DFT results

1. Pd5Au2Sb (I4/mmm), (100) surface, 8.2 Å film: r2SCAN work function φ 4.93 eV
2. tetragonal LiAlSe2 (lithium aluminum diselenide) (I-42d), (110) facet, 6.2 Å thick film: r2SCAN computed bandgap energy 2.87 eV [lab value: bulk LiAlSe2 (Pna21): band gap = 3.6 eV (powder, optical band gap)]